Calculated properties

Formula & Space group & Functional & Result & experiment \\
\hline
Na$_2$SnO$_3$ & C2/m, #12 & r²SCAN+rVV10 & net magnetic moment 0.00 μB per atom & - \\
GdMo2BeB5 & P63/mmc & r2SCAN & shear modulus 203 GPa; Young's modulus 473 GPa & - \\
FeCl$_3$ & Im$\bar{3}$, #204 & r²SCAN+U+rVV10 & largest atomic moment 3.99 μB; magnetisation 0.00 T; lead of parallel spins over the best other order -157.9 meV per magnetic atom & FeCl3 (R-3): ordered moment = 4.3 μB (for Fe, 4.2 K) \\
Rh$_8$Pd$_4$Te$_5$ & I4/m, #87 & r2SCAN & volume 16.9 Å³ per atom & - \\
CaSc2I6 & P312 & r²SCAN+rVV10 & formation energy -1.44 eV per atom & - \\
MgMnO$_2$ & R$\bar{3}$m, #166 & r²SCAN+U & largest atomic moment 4.24 μB; magnetisation 0.00 T; lead of parallel spins over the best other order -43 meV per magnetic atom & - \\
BaCu2O2 & I41/amd & r2SCAN & density 5.98 g/cm³; energy above competing phases -4 meV/atom; cohesive energy 4.60 eV/atom & - \\
Ba2MnTcO6 & R-3m & r²SCAN+U & calculated band gap 0.89 eV & - \\
Ir$_3$Sb$_2$Te$_4$ & P2$_1$/c, #14 & a Pourbaix diagram (r²SCAN+rVV10, with tabulated energies of ions and oxides) & largest driving force to decompose in water at pH 13 from −0.7 to 0.7 V 0.74 eV per atom & - \\
Li2MgH4 & Imma & r2SCAN & density 1.02 g/cm³; energy above competing phases 14 meV/atom; cohesive energy 2.40 eV/atom & - \\
Pb$_2$HgO$_2$Cl$_2$ & C2/m, #12 & HSE06+D3 & formation energy -1.05 eV per atom & - \\
Au2IBr & P42cm & r²SCAN+rVV10 & volume 29.5 Å³ per atom & - \\
AgFeF$_4$ & Cmcm, #63 & r2SCAN & magnetisation μ0M in r2SCAN 0.00 T & - \\
Cr3F8 & P-1 & HSE06 & calculated band gap 3.47 eV & - \\
Ca$_2$Ir$_2$Si & C2/c, #15 & r2SCAN & volume 20.2 Å³ per atom & volume = 20.21 Å³/atom (diffraction) \\
LaRu4Bi12 & Im-3 & r2SCAN & volume 27.0 Å³ per atom & - \\